DFT results

1. L12 Fe3Pt (Pm-3m), at 6 GPa: PBE average volume per atom 12.6 Å^3/atom [expt.: Fe3Pt (Pm-3m) at ambient pressure: volume = 12.97 Å³/atom (diffraction)]
2. ZrTiCo2Si4 (Pm): CHGNet 0.3.0 (machine-learned potential) average volume per atom 13.6 Å^3/atom
3. CaYb (Pmmn, #59), [100] axis strained uniaxially by -2.25%: PET-OMat-S (machine-learned potential) (remark: doubtful: it relaxed to a cell whose proportions differ from the given one's by over 8%) average volume per atom 34.6 Å^3/atom
4. α-aluminum: PET-OMAD-S (machine-learned potential) average volume per atom 16.2 Å^3/atom [expt.: volume = 16.41 Å³/atom (diffraction)]
5. SrHfMoO₆ (F4̄3m, #216): PET-MAD-S 1.6 (machine-learned potential) average volume per atom 13.9 Å^3/atom
6. copper(I) vanadate (I4̄2m, #121), [100] axis strained uniaxially by +3%: MACE-MPA-0 (machine-learned potential) average volume per atom 12.3 Å^3/atom
7. chalcopyrite-type zinc tin antimonide, [001] axis strained uniaxially by +0.8%: PBEsol average volume per atom 31.2 Å^3/atom
8. Ta₂Nb₅VN₈ (P3m1, #156), external pressure of 9 GPa: PBE average volume per atom 12.4 Å^3/atom